DFT results

Calculations on YBaB₂O₆ (R-3, #148) with r2SCAN yield an energy of formation of -2.93 eV per atom.

Calculations on Al₃Pd₂Y (P6/mmm, #191) with r2SCAN yield a lattice constant a of 5.361 Å, a lattice constant c of 4.205 Å, a density of 6.072 g/cm³ and a mean distance to the nearest neighbour of 2.691 Å.

Calculations on AuY₂O₂ (I4/mmm, #139) with r2SCAN (remark: without LO-TO splitting) yield a top optical phonon of 539 cm⁻¹.

Calculations on SnNiLa (P4/nmm, #129) with PBEsol+DMFT yield a largest lasting moment of a d shell in the paramagnet of 0.030 μB, a largest instantaneous moment of a d shell of 0.992 μB and a mass enhancement of the quasiparticles of 1.096.

With HSE06, we obtain for TaIrNiAl (R3m) a density of states within about 0.4 eV of the Fermi level of 0.521 states/eV per atom.

With PBEsol, we obtain for PbSrBa₂Se₄ (P2/m, #10) ((001) plane strained biaxially by +0.75%) a volume of 32.2 Å³ per atom.

Calculations on SrAgO2 (P4/mmm) with PBEsol yield a lowest optical phonon at the zone centre (negative if imaginary) of 92.82 cm⁻¹.

With PBEsol, we obtain for Pb₃GeS₄ (R-3m, #166) (remark: without LO-TO splitting) a top optical phonon of 240 cm⁻¹.

Calculations on PbSi₂CGe₂ (P3m1, #156) ((11-20) plane strained biaxially by +2%) with PET-OMat-S (machine-learned potential) yield a volume of 21.6 Å³ per atom.

With PET-OMAD-S (machine-learned potential), we obtain for SrNaP (P-62m, #189) a volume of 24.7 Å³ per atom.

With r2SCAN, we obtain for ZnPtHfMg (F-43m, #216) a lowest optical phonon at the zone centre (negative if imaginary) of 94.56 cm⁻¹, an electron-phonon coupling constant λ of 0.588 and an electrons' mean free path at 300 K of 4.489 nm.

Calculations on Y₄O (Pm-3m, #221) with MACE-MPA-0 (machine-learned potential) yield an energy of formation of -1.14 eV per atom.

Experiment gives SrO2 (I4/mmm) a volume of 13.76 Å³/atom (diffraction). Calculations on SrO₂ (Immm, #71) with PBEsol yield a volume of 15.0 Å³ per atom.

Calculations on AuPS₂ (Pm, #6) ((100) plane strained biaxially by +1%) with vdW-DF2 yield a lowest optical phonon at the zone centre (negative if imaginary) of 71.25 cm⁻¹.

With r2SCAN, we obtain for AuKSe₂ (P4/mbm, #127) (-3% (100) biaxial strain, out-of-plane dimension fixed) a static permittivity of 9.4.

Calculations on B₂Se₂ClF (Amm2, #38) with HSE06+D3 yield a mean distance from Cl to its nearest neighbour of 1.721 Å.